First-principles data

compound & space group & case & measured & theory & remark & result \\
\hline
Ag2CuSn & Pmmn & (100) surface, 7.1 Å film & - & RPBE & - & surface energy 0.67 J/m² \\
NbWS$_{3}$Te & No. 156 & - & - & PBE+D3(BJ) & doubtful & density of states within about 0.4 eV of the Fermi level 0.486 states/eV per atom \\
ε-InSe & P-6m2 & - & band gap = 1.31 eV (4 K, near-band-edge photoluminescence peak) & PBE+D3(BJ) & - & computed band gap 0.29 eV \\
PbSiGe$_{2}$ & No. 160 & - & - & RPBE & - & density of states within about 0.2 eV of the Fermi level 0.156 states/eV per atom; mean Fermi velocity 6.004 10⁵ m/s \\